With PBEsol, we obtain for SrSnP(1 0 0) surface (P4/nmm) (film 4.3 angstroms in thickness) a work function Φ of 3.4 eV.
Calculations on a nanosheet of Sb2SeTe2 (R3m) (layer count 3) with HSE03 (remark: doubtful) yield a valence band maximum below the vacuum level of 5.3 eV.
Calculations on EuAg5 (P6/mmm) with PBE yield a calculated band-gap energy of 0.0 eV.
With r2SCAN, we obtain for a Mo_Nb center in TiNbRu4Al2 (R-3m) (1 out of 4) a lattice parameter a of 4.311 angstrom, a cell length c of 21.10 angstrom, a mean dopant–neighbour distance over the 8 closest atoms of 2.614 angstrom and an atomic volume change ΔΩ/Ω_0 of -0.433 %.
With HSE06@PBE, we obtain for a sheet of α-PbO (P4/nmm) (4 layers) an electron affinity χ of 2.5 eV.
With LDA, we obtain for a nanosheet of trigonal iron thiogallate (1L) a magnetization M of 0.5 μB/atom.
With LDA, we obtain for ordered YTa0.5Nb0.5O4 (Immm) an electron band mass of 1.00 m₀.
With PBEsol, we obtain for Sb substituting for W in TaWN2 (Pmm2) (12.5% Sb) a density of states within about 0.4 eV of the Fermi energy of 0.337 states/eV per atom.
Calculations on a nanosheet of rhombohedral bismuth(III) iodide (R-3) (1L) with HSE06@PBE yield a calculated minimum direct energy gap of 3.483 eV. Experiment gives bulk BiI3 (R-3) a smallest direct gap of 1.96 eV (single crystal, spectroscopic ellipsometry).
Calculations on the (11-20) surface of InGaAlAs3 (P3m1) (4.1 Å film) with PBE yield a valence band maximum below the vacuum level of 5.2 eV.
Calculations on GaAl5N6 (P31m) with SevenNet-l3i5 (machine-learned potential) yield a volume per atom of 11 Å³/atom.
With LDA, we obtain for the (1 1 0) facet of magnesium monoxide (MgO) (film 6.0 angstroms in thickness) a valence band maximum below the vacuum level of 5.0 eV. When MgO (Fm-3m) is measured, the ionisation energy is 9.1 eV (UPS).
With PBE, we obtain for the (010) surface of Pd2GeSi (P21/m) (6.9 Å film) a density of states within about 0.2 eV of the Fermi energy of 0.360 states/eV per atom.
With SevenNet-l3i5 (machine-learned potential), we obtain for CdO (F-43m) a bulk modulus K of 100 GPa. As measured, CdO (Fm-3m) has a bulk modulus of 150 GPa (powder, high-pressure X-ray diffraction).
With MEAM (force field), we obtain for Pt3Ni4(1 0 0) surface (C2/m) (film 16.0 angstroms in thickness) a surface energy σ of 2.0 J/m2.
With r2SCAN, we obtain for a S_Br center in ordered ThNBr0.5Cl0.5 (P2_1/m) (1 out of 4) a lattice parameter a of 7.274 angstrom, a lattice parameter b of 4.086 angstrom, a cell length c of 8.176 angstrom, a mean dopant–neighbour distance over the 18 closest atoms of 3.514 angstrom and an atomic volume change ΔΩ/Ω_0 of -1.597 %.
With PBE, we obtain for In4NP2As(11-20) surface (R3m) (film 10.2 angstroms in thickness) a valence band maximum below the vacuum level of 5.0 eV.
With HSE06, we obtain for a nanosheet of ordered Sn0.5Ge0.5Se2 a calculated band-gap energy of 0.9 eV.
With PBE, we obtain for KCaCO3F(11-20) surface (P-6m2) (film 10.3 angstroms in thickness) a valence band maximum below the vacuum level of 5.7 eV.
Calculations on rhombohedral germanium(II) telluride(11-20) surface (film 8.3 angstroms in thickness) with PBEsol yield a valence band maximum below the vacuum level of 4.6 eV.
Calculations on ordered Ga0.5Al0.5 (R-3m) with PBE yield a density of states within about 0.4 eV of the Fermi energy of 0.408 states/eV per atom.
Calculations on Lu2Co3Ru3B4 (Cmmm) with PBEsol (remark: doubtful: the cell and its end members may not have kept one structure) yield a ΔH_mix relative to LuCo3B2 (P6/mmm) and LuRu3B2 (P6/mmm) of 41.56 meV atom⁻¹.
With r2SCAN, we obtain for Ta3MoSe8 (Cm) (remark: doubtful: it includes the strain energy of another functional's geometry) a formation enthalpy of -0.9 eV atom⁻¹.
Calculations on a nanosheet of ZrMoSe4 (Cm) (1L) with PBE+D3(BJ) yield an energy of cleavage of 0.6 J/m2.